Calculated properties

compound, symmetry, system, expt., theory, remark, result
Ga3Al2N4P, R3m, +2.4% axial strain along [0001] at fixed cross-section, -, DFT (r2SCAN), -, "density of states within about 0.2 eV of the Fermi level 0.061 states/eV per atom; energy relative to the unstrained cell 7.563 meV/atom; uniaxial stress, positive in tension 8.198 GPa"
Ga4GeSb2Se, I-42m, -, -, hybrid DFT (HSE06), -, calculated band gap 0.63 eV
Sr6CSeCl6, P4/mmm, -, -, WC, -, elastic constant C44 12.24 GPa; Poisson's ratio (Hill average) 0.268; longitudinal speed of sound in a polycrystal 4.385 km/s; transverse speed of sound in a polycrystal 2.470 km/s; elastic Debye temperature 265.9 K
Au3CoSn3, R-3, -, -, rev-vdW-DF2, -, calculated band gap 0.00 eV
C18H12N2S2, C2, -, "volume 11.02 Å³/atom (100 K, diffraction)", r2SCAN+D3(BJ), -, volume 10.7 Å³/atom
SiCl2F3I, Cmce, at p = 1 GPa, -, HSE06+D3(BJ), -, calculated smallest direct gap 3.754 eV; hole mass (harmonic mean over directions) 1.171 m_e
SeO2, P1, -, -, HSE06+D3(BJ), -, calculated band gap 4.73 eV
Sr2CdAg4Ga3, P-4m2, -, -, PET-OMAD-S (machine-learned potential), -, volume 21.9 Å³/atom
BeAg2SiTe3S, P1, -, -, DFT (LDA), -, energy of formation -0.22 eV/atom
C3H12GaN, R3m, at p = 8 GPa, -, vdW-DF3-opt1, doubtful, mean electron mass 1.53 m_e
MgPd4Zn3, P4/mmm, -, -, optB86b-vdW, -, volume 14.4 Å³/atom
LaCoInGaBi, P1, -, -, DFT-PBEsol, -, energy of formation -0.36 eV/atom
BaBiCuS3, Cmcm, -, -, hybrid DFT (HSE06), -, calculated band gap 2.34 eV
Li10SnP2S12, P42mc, -, -, hybrid DFT (HSE06), -, mean electron mass 0.44 m_e
SrMg2Sb2O8, R-3, -, -, MACE-MPA-0 (machine-learned potential), -, shear modulus (Hill average) 23.93 GPa; Young's modulus (Hill average) 59.96 GPa; elastic constant C11 143.7 GPa; elastic constant C12 65.49 GPa; elastic constant C13 19.25 GPa; elastic constant C33 23.49 GPa
NaSrHgBi, F-43m, "(001) biaxial strain, ε_∥ = -4.5%, ε_⊥ = 0", -, HSE03, -, calculated band gap 0.44 eV
Ca5Bi2O2, P4/mmm, (001)-plane biaxial strain: +3.6%, -, PET-MAD-S 1.6 (machine-learned potential), -, "energy relative to the unstrained cell 23.18 meV/atom; mean in-plane stress, positive in tension 3.977 GPa"
Ti5Se4, I4/m, -, -, DFT-PBEsol, -, energy of formation -1.15 eV/atom
Zr3GaN, Cmcm, -, -, DFT (r2SCAN), -, longest distance from Ga to its first shell of neighbours 2.966 Å
La6Pt2Au, P-31m, -, -, PET-OMat-S (machine-learned potential), -, volume 35.6 Å³/atom
CH2ClI, Pna21, +0.5% biaxial strain in the (001) plane, -, r2SCAN+D3(BJ), -, hole mass (harmonic mean over directions) 2.760 m_e
Sc3TiO2, P63/mmc, at p = 6 GPa, -, vdW-DF2, -, volume 14.4 Å³/atom
AgZn5, F-43m, -, -, DFT (r2SCAN), -, density of states within about 0.2 eV of the Fermi level 0.274 states/eV per atom
karrooite (MgTi2O5), Cmcm, "+1.6% biaxial strain in the (010) plane, other dimensions held", "unstrained MgTi2O5 (pseudobrookite, Cmcm): band gap 3.4 eV", DFT (r2SCAN), -, calculated band gap 3.19 eV
Pt5Co2Sn, I4/mmm, -, -, hybrid DFT (HSE06), -, volume 15.2 Å³/atom
C3Si, Pmma, (001)-plane biaxial strain: +4.5%, -, WC, -, calculated smallest direct gap 0.537 eV
Sc5HfCu4, P4/mmm, -, -, DFT-PBEsol, -, elastic constant C33 140.7 GPa; elastic constant C44 54.14 GPa; Poisson's ratio (Hill average) 0.288; longitudinal speed of sound in a polycrystal 4.994 km/s; transverse speed of sound in a polycrystal 2.724 km/s; elastic Debye temperature 347.4 K
Zr2V2Si3, C2/m, -, -, DFT-PBEsol, -, volume 15.6 Å³/atom
NiAg2CuIn2, P3m1, -, -, MACE-MPA-0 (machine-learned potential), -, shear modulus (Hill average) 16.27 GPa; Young's modulus (Hill average) 46.19 GPa; elastic constant C11 138.3 GPa; elastic constant C12 86.13 GPa; elastic constant C13 64.46 GPa; elastic constant C33 152.8 GPa
GaInAl2N4, C2/m, -, -, mBEEF, -, calculated smallest direct gap 2.794 eV
ordered Mg0.25Cd0.5Hg0.25Te, P3m1, "ordering with P3m1 symmetry, 40% of pairs unlike", -, hybrid DFT (HSE06), -, lattice constant a 4.623 Å; lattice constant c 15.11 Å; density 5.700 g/cm³; mean distance to the nearest neighbour 2.825 Å
IrRuNiSi3, Pm, -, -, MACE-MPA-0 (machine-learned potential), -, bulk modulus 169 GPa